compound, space group, case, experiment, functional, remark, result
ZrCoBi, F-43m, -, -, GW (G₀W₀@HSE06), -, calculated bandgap 1.3 eV
Mn₂CoGe, F-43m, -0.75% uniaxial deformation along [001], -, PBEsol+DMFT, -, maximum dynamically screened moment of a d shell in the paramagnetic state 3.316 μ_B; maximum equal-time d-shell moment 3.522 μ_B
MgPt₂In, P4/mmm, -, -, PBEsol, -, elastic constant C33 222.8 GPa; elastic constant C44 74.90 GPa; isotropically averaged Drude plasma energy 7.077 eV; ωp (basal plane) 5.910 eV; Drude plasma frequency for light polarized along c 8.967 eV; directionally averaged resistivity–mean free path product 11.87 10⁻¹⁶ Ω m²
K₂NaAgF₆, Fm-3m, -, -, MS1, -, volume per atom 16 Å³ per atom
BaMgPF, P4/nmm, -, -, PET-OMAD-S (machine-learned potential), -, elastic constant C44 27.52 GPa; Poisson's ratio from the Hill-averaged bulk and shear moduli 0.254; longitudinal sound velocity vl (polycrystalline) 4.588 km/s; transverse sound velocity vt of the polycrystalline aggregate 2.636 km/s; Debye temperature derived from elastic moduli 312.4 K
Ti₂ZnSb₃, P-4m2, -, -, PBEsol, -, volume per atom 20 Å³ per atom
Mg2LuNbO6, R3, -, -, PBEsol, without LO-TO splitting, highest optical phonon frequency at Γ 739 cm^-1
Ba₃SrTa₂O₉, P-3m1, -1% biaxial strain parallel to (0001), -, PBEsol, -, calculated Eg (direct) 3.576 eV
Mo6SnPt, Pm-3, -, -, PBEsol, -, bulk elastic modulus 263 GPa
CdPbSnS₃, Pmn2₁, -, -, PBEsol, -, Hill shear modulus 20.11 GPa; Hill Young's modulus EH 52.73 GPa; highest zone-center phonon frequency of the computed cell 256.6 cm^-1; mixing energy relative to Pb₂SnS₃ and Cd₂SnS₃ in the Pmmn structure 6.869 meV per atom; Poisson's ratio from the Hill-averaged bulk and shear moduli 0.311; longitudinal sound velocity vl (polycrystalline) 3.384 km/s
SrInAs, P3m1, -, -, r2SCAN, -, unit-cell parameter a 4.321 Å; lattice constant c 5.605 Å; density 5.082 g/cm³; mean nearest-neighbour distance 2.902 Å
hexagonal VSi₂, -, -, formation enthalpy -125.52 kJ/mol (298 K), RPA@r²SCAN, -, formation energy -0.4 eV atom⁻¹
PdAuIn₂, P4/mmm, pressure: 5 GPa, -, r2SCAN, -, density of states within about 0.2 eV of the Fermi energy 0.244 states/eV per atom; mean carrier speed at the Fermi energy 11.37 10⁵ m/s
CuAlSnS₄, I-4, -, -, HSE06, -, formation energy -0.7 eV atom⁻¹
MgScInS₄, Imma, -, -, r2SCAN, -, lowest zone-centre optic mode frequency (negative when imaginary) 82.93 cm^-1; isotropic average of the lattice thermal conductivity tensor at 300 K 8.848 W/mK; direction-averaged lattice contribution to the thermal conductivity at 300 K with every element isotopically pure 8.879 W/mK
Lu₂ScZrP₄, P2/m, -, -, rev-vdW-DF2, doubtful: it includes the strain energy of another functional's geometry, formation energy -1.6 eV atom⁻¹
Ag6SbAsO8, P23, -, -, HISS, -, Debye temperature derived from elastic moduli 200.9 K
NaS, C2/m, -, NaS (R-3m): volume 26.23 Å³/atom (diffraction), PBEsol, -, volume per atom 21 Å³ per atom
V₂PdSi₂, Immm, with the lattice vectors of Ti₂PdSi₂, -, MS1, -, density of states within about 0.2 eV of the Fermi energy 0.491 states/eV per atom
Zn2SnSiN4, I-4, "+2% biaxial strain in the (001) plane, other dimensions held", -, PBEsol, without LO-TO splitting, highest optical phonon frequency at Γ 744 cm^-1
rhombohedral KNbO₃, R3m, -, KNbO3 (P4mm): volume 12.98 Å³/atom (diffraction), r2SCAN, -, volume per atom 13 Å³ per atom
BaMgO₂, Cmcm, -, -, PBEsol, -, directionally averaged hole effective mass (harmonic mean) 1.355 m_0; Hill shear modulus 41.18 GPa; Hill Young's modulus EH 107.8 GPa; highest zone-center phonon frequency of the computed cell 673.4 cm^-1; Poisson's ratio from the Hill-averaged bulk and shear moduli 0.308; longitudinal sound velocity vl (polycrystalline) 5.345 km/s
Co₃NiSi₈, Pm-3m, -, -, optB88-vdW, -, volume per atom 13 Å³ per atom
ScRu₂P₂, I4/mmm, -, -, MACE-MPA-0 (machine-learned potential), without LO-TO splitting, highest optical phonon frequency at Γ 430 cm^-1